As$_{2}$PTe$_{3}$ (space group P-3m1) | DFT (LDA) (remark: doubtful: it includes the strain energy of another functional's geometry) | formation enthalpy 0.06 eV atom⁻¹
PtNiCu$_{2}$Al$_{6}$ (space group P3m1) | EAM (force field) | atomic volume 15.9 Å3/atom
GaAlN2 (space group C2/m) | DFT-r2SCAN | Debye temperature from elastic constants 681.4 K
Sc2Hf2Pd9Pt3 (space group I4/mmm) | WC | density of states within about 0.4 eV of the Fermi energy 0.482 states/eV per atom
PdNiSn$_{4}$ (space group P4/mmm), +2.25% uniaxial strain along [001] | SOGGA | density of states within about 0.2 eV of the Fermi energy 0.402 states/eV per atom | strain energy 3.410 meV atom⁻¹ | uniaxial tensile stress (negative in compression) 2.334 GPa
α-CF4 (space group C2/c), at 4 GPa | HSE06+D3 | mean distance to the closest neighbouring atom 1.322 Å | shortest F–neighbor distance in the first coordination shell 1.322 Å | first-shell F bond distance (max.) 1.322 Å
LiZrPdAl (space group F-43m) | PET-OMat-S (machine-learned potential) | atomic volume 16.1 Å3/atom
TiCoP (space group F-43m) | DFT-PBEsol | compression modulus 201 GPa
TiS$_{2}$ (space group R-3m), at 2 GPa | r2SCAN+D3(BJ) | volumetric change -5.041 %
GeBi$_{4}$STe$_{6}$ (space group P-3m1) | DFT (LDA) | hole effective mass (harmonic mean over directions) 0.170 m_e
MnNiGa$_{4}$ (space group P4/mmm) | DFT-PBEsol | magnetization M 0.35 μB per atom
Ca3Zn2Ga (space group P-3m1), -0.5% biaxial strain in the (10-10) plane | WC | density of states within about 0.4 eV of the Fermi energy 0.565 states/eV per atom
Y$_{2}$S$_{2}$Se (space group Imm2) | DFT-r2SCAN | energy per atom referenced to the Immm atomic arrangement 31.60 meV atom⁻¹
Hf2CoPd9 (space group P4/mmm) | BEEF-vdW | density of states within about 0.4 eV of the Fermi energy 0.621 states/eV per atom | degree of spin polarisation around E$_{F}$ -36.42 % | maximum local spin moment 2.199 μB
WRu4NiAl2 (space group R-3m), +1.2% biaxial strain in the (10-10) plane | DFT-PBEsol | atomic volume 13.5 Å3/atom
LaRhZn (space group P-62m) | SevenNet-0 (machine-learned potential) | softest optical mode frequency at q = 0 (negative if unstable) 58.65 cm⁻¹
C$_{18}$H$_{12}$N$_{2}$O$_{2}$ (space group C2) | HISS | theoretical E$_{gap}$ 3.93 eV
Nb$_{6}$FeSb$_{2}$ (space group P-62m) | DFT-HSE06 (remark: without LO-TO splitting) | highest-frequency Γ mode without LO–TO splitting 257 cm⁻¹
KGa$_{6}$ (space group Pm-3m) | DFT (LDA) | formation enthalpy 0.10 eV atom⁻¹
Zr8Rh2FeNi (space group P4212), -2.25% biaxial strain in the (001) plane, other dimensions held | MACE-MPA-0 (machine-learned potential) | strain energy 19.71 meV atom⁻¹ | half-trace of the in-plane stress tensor (compression negative) -7.635 GPa
CaInAsSe (space group R3m) | SevenNet-0 (machine-learned potential) | softest optical mode frequency at q = 0 (negative if unstable) 37.60 cm⁻¹
Pd$_{6}$AgAl$_{2}$ (space group Fmmm), on the lattice of Pd6CuAl2 | HSE12 | theoretical E$_{gap}$ 0.00 eV
CSi$_{5}$ (space group R32), +1% biaxial strain in the (0001) plane, other dimensions held | MS2 | theoretical E$_{gap}$ 0.64 eV
V$_{2}$Cr$_{3}$ (space group I4/mmm), -3% biaxial strain in the (001) plane | r2SCAN-L | density of states within about 0.2 eV of the Fermi energy 0.658 states/eV per atom | strain energy 34.71 meV atom⁻¹ | half-trace of the in-plane stress tensor (compression negative) -15.69 GPa
Pd$_{3}$Ag (space group Cmmm) | DFT-PBEsol | density 11.82 g cm⁻³ | mean distance to the closest neighbouring atom 2.742 Å | unit cell dimension a 5.505 Å | b lattice parameter 7.947 Å | cell parameter along the c axis 2.742 Å | mean bond length between the Ag site and its 12 nearest neighbours 2.768 Å
Mg$_{4}$Te$_{2}$I$_{3}$Br (space group Cm) | r2SCAN+D3(BJ) (remark: doubtful) | m$_{e}$* 0.36 m_e
α-Zn$_{3}$P$_{2}$ (space group P4$_{2}$/nmc), -2% biaxial strain in the (001) plane | DFT-HSE06 | atomic volume 18.3 Å3/atom; vs experiment: unstrained Zn3P2 (P42/nmc): volume = 18.59 Å³/atom (diffraction)
CaMnAl$_{6}$ (space group P4/mmm) | PBEsol+SOC | density of states within about 0.2 eV of the Fermi energy 0.486 states/eV per atom | maximum local spin moment 2.290 μB | maximum magnitude of the site-projected orbital moment 0.025 μB
Bi$_{12}$HfO$_{20}$ (space group I23), +3.6% biaxial strain in the (001) plane, other dimensions held | DFT-r2SCAN | theoretical E$_{gap}$ 2.81 eV
Hf4RuAlC2 (space group P-6m2) | PET-OMat-S (machine-learned potential) | atomic volume 16.0 Å3/atom
In$_{3}$Ag$_{2}$Co$_{2}$Sb$_{3}$ (space group P3m1) | DFT-r2SCAN | density of states within about 0.2 eV of the Fermi energy 0.500 states/eV per atom | G$_{Hill}$ 23.76 GPa | Hill-averaged Young's modulus 64.47 GPa | second-order elastic constant C$_{11}$ 110.5 GPa | second-order elastic constant C$_{12}$ 72.82 GPa | second-order elastic constant C$_{13}$ 57.64 GPa
VFe$_{5}$S$_{8}$ (space group Pm), -0.8% biaxial strain in the (001) plane | DFT-r2SCAN | unit cell dimension a 8.644 Å | b lattice parameter 3.192 Å | cell parameter along the c axis 8.817 Å | density 4.530 g cm⁻³ | mean distance to the closest neighbouring atom 2.196 Å | shortest S–neighbor distance in the first coordination shell 2.123 Å